First-principles data

r2SCAN meta-GGA gives Mg₆HfN₂ (P3̄m1, No. 164) a modulus of rigidity of 41 GPa and an E of 103 GPa. HSE06+D3 predicts that Li2SrSiTe4 (I-42m) has a calculated direct gap E_g^dir of 1.11 eV, a volumetric mass density of 4.80 g/cm3 and a signed distance to the hull of all other phases (positive above) of 0 meV per atom. G0W0 with spin-orbit coupling predicts that Mo₂SiSe₂S₄ (C2/m, No. 12) has a calculated bandgap of 1.1 eV. Boltzmann equation in r²SCAN predicts that AlBO3 (Cmcm) (temperature: 300) has an average lattice thermal conductivity at 300 K (r2SCAN) of 35.6 W/m·K, a r2SCAN BTE phonon thermal conductivity κ_ph in the direction of poorest heat conduction at 300 K of 26.64 W/m·K, a lattice thermal conductivity anisotropy ratio κ_max/κ_min at 300 K (BTE, r2SCAN) of 1.88, an average phonon broadening relative to mode frequency at 300 K from the BTE with the r2SCAN functional of 0.77 % and a Wigner coherence term as a fraction of the total lattice thermal conductivity at 300 K (r2SCAN, Boltzmann transport) of 0.79 %. r²SCAN, of the electrons alone, at long wavelengths gives Li₂BaSn₂Te₄ (R3̄m, No. 166) a birefringence Δn of 0.372 and a n of 3.181. r²SCAN+rVV10 gives NaYCd₂Te₄ (P3̄m1, No. 164) a magnetization M of 0.0 μ_B/atom. r2SCAN meta-GGA predicts that AlTi7N8 (P4/mmm) has a magnetization M of 0.0 μ_B/atom. r²SCAN with the gap of HSE06, with independent particles gives Pt₂SeS (P4̄m2, No. 115) a film extinction coefficient at 193 nm of 1.54 and a Re(ñ) of the film at 193 nm of 2.34. HSE06 hybrid DFT predicts that CsSbSe₄ (P1̄, No. 2) has a calculated direct gap E_g^dir of 1.94 eV and a calculated energy gap including spin-orbit interaction of 1.67 eV. r2SCAN meta-GGA predicts that the (31-42) surface of Hf6WO6N6 (R-3) has an E_vac − E_VBM of 5.1 eV. r2SCAN meta-GGA gives Cu3Zn (Pm-3m) a width of the spectral range with hyperbolic behavior of 0.00 eV, a CIE 1976 a,b chroma of 20, a CIELAB L* of 89, a CIELAB a* of 1, a CIE 1976 colour parameter b* of 20 and a smallest principal value of ħω_p of 8.99 eV. HSE06 hybrid DFT gives GeO2 (P-62c) a calculated bandgap of 5.4 eV. When GeO2 (rutile, P42/mnm) is measured, the band gap is 4.68 eV (10 K, optical absorption). r2SCAN meta-GGA predicts that a Na₆MnO₄(101̄0) slab (P6₃mc, No. 186) has a workfunction of 2.2 eV. r²SCAN+rVV10 gives a PtSeS(112̄0) slab (P3m1, No. 156) a γ_surf of 1.4 J m-2. r²SCAN+rVV10 predicts that ZrRuTe (F4̄3m, No. 216) has a volume of 21 Å^3/atom. Meep, on r²SCAN+rVV10 predicts that Zn₄In₁₅GaO₄N₁₆ (P1, No. 1) (gap: own, wavelength: 193, period: 100, width: 30, height: 150) has a WGP extinction ratio at 193 nm of 28.4 dB and a pass-axis transmittance of the wire grid at 193 nm of 31 %. r2SCAN meta-GGA gives OsGe₂ (C2/m, No. 12) a formation energy from the elements of -0.1 eV atom⁻¹. r2SCAN meta-GGA predicts that Ba₄La₂Zn (I4/mmm, No. 139) has a volumetric mass density of 4.33 g/cm3, an energy of cohesion of 2.54 eV atom⁻¹ and a density of states at the Fermi energy of 0.61 per eV per atom. r2SCAN meta-GGA gives La₄Ir₆O₁₉ (I23, No. 197) a compression modulus of 137 GPa. r²SCAN+DMFT at 600 K with a fixed double counting gives Mg₂MnAu₃Sb₃ (I4̄m2, No. 119) a relative change in ρ at one-tenth of the assumed scattering rate of 33 % and an electronic thermal conductivity κ_e in the paramagnetic state at 600 K from DMFT of 5.3 W/m·K. HSE06 hybrid DFT gives La2ZnTiO6 (P21/c) a formation energy from the elements of -3.1 eV atom⁻¹. r2SCAN meta-GGA gives Ni₄(SeO₃)₂ClF₃ (Pc, No. 7) a formation energy from the elements of -1.3 eV atom⁻¹. r2SCAN meta-GGA gives BaCaMgTe3 (R3m) a calculated direct gap E_g^dir of 1.95 eV. r2SCAN meta-GGA predicts that In₂AlS₄ (Fd3̄m, No. 227) has a calculated bandgap of 0.0 eV. r²SCAN+U gives ErCuO2 (P63/mmc) a highest Γ-point phonon frequency without LO–TO splitting of 734 1/cm, an IR intensity ratio I_max/ΣI of 62 %, an IR intensity of the strongest mode of 1304 km/mol per formula unit, a total IR intensity per unit volume of 35.13 km/mol per Å³ and a position of the strongest IR band of 320 1/cm. r2SCAN meta-GGA predicts that Ti₃BeB₅ (P6̄2m, No. 189) has a volumetric mass density of 4.30 g/cm3, a signed distance to the hull of all other phases (positive above) of 18 meV per atom, an energy of cohesion of 6.36 eV atom⁻¹ and a density of states at the Fermi energy of 0.20 per eV per atom. Boltzmann equation in r²SCAN gives layered LiCoO2 (R-3m) (temperature: 300) an average lattice thermal conductivity at 300 K (r2SCAN) of 29.7 W/m·K, a r2SCAN BTE phonon thermal conductivity κ_ph in the direction of poorest heat conduction at 300 K of 8.28 W/m·K, a lattice thermal conductivity anisotropy ratio κ_max/κ_min at 300 K (BTE, r2SCAN) of 4.87, an average phonon broadening relative to mode frequency at 300 K from the BTE with the r2SCAN functional of 1.40 % and a Wigner coherence term as a fraction of the total lattice thermal conductivity at 300 K (r2SCAN, Boltzmann transport) of 1.00 %. Experiment gives LiCoO2 (R-3m) a thermal conductivity of 4 W/(m K) (polycrystal, 280 K, steady-state). r2SCAN meta-GGA predicts that LiGeAsO₅ (C2/m, No. 12) has a formation energy from the elements of -1.6 eV atom⁻¹. AMSET without the carriers' screening of phonons (r²SCAN's bands fitted to HSE06's, with spin-orbit coupling) predicts that AgMgAuSiTe₄ (I4̄, No. 82) (temperature: 600, bands: hse06, carriers: electrons, doping: 19) has a thermoelectric power from AMSET for 10¹⁹ electrons/cm³ at 600 K of -185 μV K⁻¹, an AMSET power factor at 600 K and optimal electron doping of 5.9 μW/(cm K²), a (S²σ)_max along the best-performing axis (n-type, T = 600 K, AMSET) of 7.1 μW/(cm K²), a ratio of the maximum n-type power factor along the best axis to the worst-axis power factor at the same carrier concentration (AMSET, 600 K) of 2.1 and a zT_max (n-type, 600 K, assumed κ_lat) of 0.27. HSE06 hybrid DFT predicts that CuAu-type InGaP₂ has a calculated bandgap of 1.8 eV. In experiments on InGaP2 (phase not stated), the band gap is 1.83 eV (p-type layer in tandem cell). a photodiode's simulation (drift-diffusion, with HSE06's gap and AMSET on r²SCAN's bands) predicts that orpiment (As₂S₃) has a photodetector bandwidth of 3.11 GHz, a product of 3 dB bandwidth and QE of 3.11 GHz, a saturation photocurrent density of 245.4 A/cm² and a quantum efficiency η at λ = 266 nm of 100 %. r²SCAN+rVV10 gives Bi₄Ti₄O₁₃Se (I4̄, No. 82) a magnetization M of 0.0 μ_B/atom.